{"compound": "trigonal RbAg3Te2", "space_group": "P-3m1", "system": "+1.6% biaxial strain in the (0001) plane, other dimensions held", "method": "r²SCAN+D4", "remark": "without LO-TO splitting", "highest zone-center phonon [cm-1]": 222}
{"compound": "LaYTl2S4", "space_group": "P2/m", "system": "+2.4% biaxial strain in the (001) plane, other dimensions held", "method": "DFT (r2SCAN)", "remark": "without LO-TO splitting", "highest zone-center phonon [cm-1]": 255}
{"compound": "monoclinic Mg2Pb4S3Se3", "space_group": "Cm", "method": "DFT (PBEsol)", "remark": "without LO-TO splitting", "highest zone-center phonon [cm-1]": 256}
{"compound": "rhombohedral V4Mo", "space_group": "R-3m", "system": "at 4 GPa", "method": "PET-OMAD-S (machine-learned potential)", "remark": "without LO-TO splitting", "highest zone-center phonon [cm-1]": 266}
{"compound": "A-type Y2O3", "space_group": "P-3m1", "system": "at 8 GPa", "method": "DFT (r2SCAN)", "remark": "without LO-TO splitting", "highest zone-center phonon [cm-1]": 534, "measured": "Y2O3 (Ia-3) at ambient pressure: highest zone-centre phonon 592 cm⁻¹ (powder, Raman)"}
{"compound": "orthorhombic La3AsS2", "space_group": "Immm", "method": "hybrid DFT (HSE06)", "remark": "without LO-TO splitting", "highest zone-center phonon [cm-1]": 241}
{"compound": "cubic Mn2CoGe", "space_group": "F-43m", "system": "-3% biaxial strain in the (001) plane", "method": "PET-OMat-S (machine-learned potential)", "remark": "without LO-TO splitting", "highest zone-center phonon [cm-1]": 273}
{"compound": "CsMg4P2As", "space_group": "P4/mmm", "method": "DFT (r2SCAN)", "remark": "without LO-TO splitting", "highest zone-center phonon [cm-1]": 355}